Computed values

Task: estimate the r²SCAN+U result for monoclinic AlCrW2O8 (space group Cm).
Answer: largest atomic moment 2.42 μB, magnetisation 0.00 T and lead of parallel spins over the best other order -20 meV per magnetic atom

Task: estimate the r²SCAN+rVV10 result for hexagonal Nb2Mn3Al (space group P6_3/mmc).
Answer: largest atomic moment 2.75 μB, magnetisation 0.00 T, size of the spin polarisation at Fermi level 0.00 % and lead of parallel spins over the best other order -178 meV per magnetic atom

Task: estimate the r2SCAN result for orthorhombic EuRuB4 (space group Pbam).
Answer: largest atomic moment 6.38 μB, magnetisation 1.16 T, size of the spin polarisation at Fermi level 62 % and lead of parallel spins over the best other order 13 meV per magnetic atom

Task: estimate the r²SCAN+rVV10 result for tetragonal Sc5Ga2Sb (space group I4/mcm).
Answer: largest atomic moment 0.30 μB, magnetisation 0.14 T, size of the spin polarisation at Fermi level 69 % and lead of parallel spins over the best other order 9 meV per magnetic atom

Task: estimate the r2SCAN result for Tb2Co2In (space group Cmmm) (remark: 4f moments left out).
Answer: largest atomic moment 1.53 μB, magnetisation 0.00 T, size of the spin polarisation at Fermi level 0.00 % and lead of parallel spins over the best other order -30 meV per magnetic atom

Task: estimate the r2SCAN result for tetragonal NdTiGe (space group P4/nmm) (remark: 4f moments left out; the magnetic order is undecided).
Answer: largest atomic moment 0.79 μB, magnetisation 0.28 T, size of the spin polarisation at Fermi level 21 % and lead of parallel spins over the best other order 0.0 meV per magnetic atom
As measured, NdTiGe (P4/nmm) has an ordered moment of 2.6 μB (for Nd, 2 K, neutron powder diffraction).

Task: estimate the r²SCAN+U result for cubic NaCu6ScO8 (space group Pm-3).
Answer: largest atomic moment 0.60 μB, magnetisation 0.00 T and lead of parallel spins over the best other order -71 meV per magnetic atom

Task: estimate the r²SCAN+U result for Mn2VO5 (space group C2/c).
Answer: largest atomic moment 4.11 μB, magnetisation 0.00 T and lead of parallel spins over the best other order -12 meV per magnetic atom

Q: What does r2SCAN give for rhombohedral Sc2NiS (space group R-3m)?
A: The largest atomic moment is 0.15 μB, the magnetisation is 0.00 T, the size of the spin polarisation at Fermi level is 0.00 % and the lead of parallel spins over the best other order is -5 meV per magnetic atom.

Task: estimate the r²SCAN+U result for TiVO4 (space group Cmmm).
Answer: largest atomic moment 0.83 μB, magnetisation 0.00 T and lead of parallel spins over the best other order -2 meV per magnetic atom

Task: estimate the HSE06 result for monoclinic Na3Co2SbO6 (space group C2/m) (remark: the magnetic order is undecided).
Answer: largest atomic moment 2.64 μB and magnetisation 0.00 T
In experiments on it, the ordered moment is 1.79 μB (for Co, 1.5 K, neutron powder diffraction).

Q: What does r2SCAN give for orthorhombic Ni7Cu5 (space group Pmm2) (remark: the magnetic order is undecided)?
A: The largest atomic moment is 0.72 μB, the magnetisation is 0.00 T, the size of the spin polarisation at Fermi level is 0.00 % and the lead of parallel spins over the best other order is -1 meV per magnetic atom.

Q: What does r²SCAN+rVV10 give for monoclinic TlCr2Te4 (space group C2/m) (remark: the magnetic order is undecided)?
A: The largest atomic moment is 3.07 μB, the magnetisation is 0.30 T, the size of the spin polarisation at Fermi level is 29 % and the lead of parallel spins over the best other order is 1 meV per magnetic atom.

Task: estimate the r²SCAN+U result for zircon-type ErCrO4 (remark: 4f moments left out).
Answer: largest atomic moment 0.80 μB, magnetisation 0.15 T and lead of parallel spins over the best other order 5 meV per magnetic atom

Q: What does r2SCAN give for tetragonal Rh2VSn (space group I4/mmm)?
A: The largest atomic moment is 1.80 μB, the magnetisation is 0.00 T, the size of the spin polarisation at Fermi level is 0.00 % and the lead of parallel spins over the best other order is -7 meV per magnetic atom.

Q: What does r2SCAN give for tetragonal GdTaSi (space group I4/mmm)?
A: The largest atomic moment is 7.26 μB, the magnetisation is 0.00 T, the size of the spin polarisation at Fermi level is 0.00 % and the lead of parallel spins over the best other order is -16 meV per magnetic atom.